When Sr2PdPtCd6 (space group Amm2) is calculated with HSE06, the volume is 25 Å³ per atom.
In the lab, CaGaN (P4/nmm) shows a volume of 16.05 Å³/atom (diffraction). When CaGaN (space group P42/mmc) is calculated with r2SCAN, the volume is 17 Å³ per atom.
We ran LDA on rhombohedral Bi2SbS (space group R-3m, rhombohedral) and found that its volume is 27 Å³ per atom.
We ran PBEsol on rhombohedral ordered Si0.3Ge0.7 (space group R3m, rhombohedral) ((0001) plane strained biaxially by +1%) and found that its volume is 22 Å³ per atom.
When trigonal In5AlAs3Bi3 (space group P3m1, trigonal) is calculated with PET-OMat-S+D3(BJ) (machine-learned potential), the volume is 32 Å³ per atom.
We ran optB88-vdW on rhombohedral ordered GaP0.6Sb0.4 (space group R3m, rhombohedral) and found that its volume is 25 Å³ per atom.
When rhombohedral Ti2CrMo3 (space group R-3m, rhombohedral) is calculated with HSEsol, the volume is 15 Å³ per atom.
We ran PBEsol on monoclinic ordered Ag2ZrSe1.5S1.5 (space group Cm, monoclinic) and found that its volume is 22 Å³ per atom.
We ran PBEsol on MgZnO2 (space group I41/amd) and found that its volume is 10 Å³ per atom.
We ran MACE-MPA-0 (machine-learned potential) on Cu2SiS3 (space group Imm2) and found that its volume is 18 Å³ per atom.
We ran r2SCAN on trigonal PbBe7S5Se3 (space group P3m1, trigonal) and found that its volume is 17 Å³ per atom.
When InAl3N3P (space group P3m1) is calculated with HSE06, the volume is 14 Å³ per atom.
When rhombohedral LuBiO3 (space group R-3, rhombohedral) is calculated with r2SCAN, the volume is 15 Å³ per atom.
We ran HSE06 on tetragonal Rh4NiPtAl6 (space group I4/mmm, tetragonal) and found that its volume is 13 Å³ per atom.
When Mo2TaVC2 (space group Cm) is calculated with r²SCAN+SOC, the volume is 12 Å³ per atom.
We ran LDA on Sr3P2 (space group P-3m1) and found that its volume is 29 Å³ per atom.
When tetragonal TaRhPtZn (space group I-4m2, tetragonal) is calculated with PET-OMat-S (machine-learned potential), the volume is 15 Å³ per atom.
In the lab, NbPt3 (P21/m) shows a volume of 15.35 Å³/atom (diffraction). When NbPt3 (space group P4/mmm) is calculated with PBEsol, the volume is 15 Å³ per atom.
When orthorhombic ordered Hf0.5Zr0.5VSn (space group Cmcm, orthorhombic) is calculated with PBEsol, the volume is 19 Å³ per atom.
When orthorhombic HfSe5 (space group Cmcm, orthorhombic) is calculated with r²SCAN+D3(BJ), the volume is 26 Å³ per atom.
When cubic ordered Hf0.75Zr0.25RuSb (space group P-43m, cubic) is calculated with LDA, the volume is 20 Å³ per atom.
When monoclinic ordered Ga0.5Al0.25In0.25P (space group Cm, monoclinic) is calculated with LDA, the volume is 21 Å³ per atom.
When tetragonal CuHg2GaTe4 (space group I-42m, tetragonal) is calculated with PET-OMat-S (machine-learned potential), the volume is 32 Å³ per atom.
In the lab, SiC (R3m) at ambient pressure shows a volume of 10.33 Å³/atom (diffraction). When orthorhombic SiC (space group Imm2, orthorhombic) (at 8 gigapascals) is calculated with PBEsol, the volume is 11 Å³ per atom.